We ran RPBE on monoclinic TiSi2O6 (No. 5) ((001)-plane biaxial strain: +0.75%) and found that its volume is 15 Å³ per atom.

We ran PET-OMat-S (machine-learned potential) on cubic PdCoNi2 (No. 216) and found that its energy of formation is 0.2 eV per atom.

We ran SevenNet-l3i5 (machine-learned potential) on tetragonal KCuCl2 (No. 123) and found that its energy of formation is -0.9 eV per atom.

We ran PBE+D3(BJ) on Mg2BiCl (R3m) and found that its volume is 26 Å³ per atom.

When tetragonal Be12Mn (No. 139) is calculated with DFT-PBEsol, the volume is 8 Å³ per atom.

We ran DFT-PBEsol on anatase titania (uniaxial strain ∥ [001]: -2.4%) (remark: without LO-TO splitting) and found that its top optical phonon is 608 cm⁻¹. Experiment gives unstrained TiO2 (anatase, I41/amd) a highest zone-centre phonon of 639 cm⁻¹ (powder, Raman).

When tetragonal LiPdGa6 (No. 123) is calculated with MACE-MPA-0 (machine-learned potential) (remark: doubtful: it relaxed to a cell whose proportions differ from the given one's by over 8%; without LO-TO splitting), the top optical phonon is 229 cm⁻¹.

When monoclinic Y2HfGeO7 (No. 8) (external pressure of 7.5 GPa) is calculated with r2SCAN+rVV10, the calculated band gap is 3.0 eV.

We ran PET-MAD-S 1.6 (machine-learned potential) on SnGeTe2 (Cm) and found that its energy relative to the C2/m order is -13.41 meV/atom.

We ran vdW-DF on rhombohedral LiHTa2O6 (No. 146) (remark: doubtful: it includes the strain energy of another functional's geometry) and found that its energy of formation is -2.4 eV per atom.

When tetragonal Sr2SO (No. 123) is calculated with SevenNet-0 (machine-learned potential), the energy of formation is -2.2 eV per atom.

We ran PET-OMat-S (machine-learned potential) on 21R-SiC (R3m) (+0.8% biaxial strain in the (0001) plane) and found that its energy relative to the unstrained cell is 2.311 meV/atom and its mean in-plane stress, positive in tension is 4.367 GPa.

We ran DFT-r2SCAN on hexagonal HfSi2 (hafnium disilicide) (No. 191) and found that its density of states within about 0.2 eV of the Fermi level is 0.501 states/eV per atom and its mean Fermi velocity is 7.962 10⁵ m/s.

We ran DFT-PBE on trigonal Ti2Mo5CrN8 (No. 156) ((0001)-plane biaxial strain: +1%) and found that its density of states within about 0.4 eV of the Fermi level is 0.559 states/eV per atom, its energy relative to the unstrained cell is 3.615 meV/atom and its mean in-plane stress, positive in tension is 5.897 GPa.

When rhombohedral ordered Sc0.75Al0.25N (No. 166) (uniaxial strain ∥ [11-20]: -1%) is calculated with LAK, the hole mass (harmonic mean over directions) is 0.432 m_e.

When CaSrTi2O6 (Amm2) (-3% biaxial strain in the (001) plane) is calculated with DFT (LDA), the mean electron mass is 0.53 electron masses.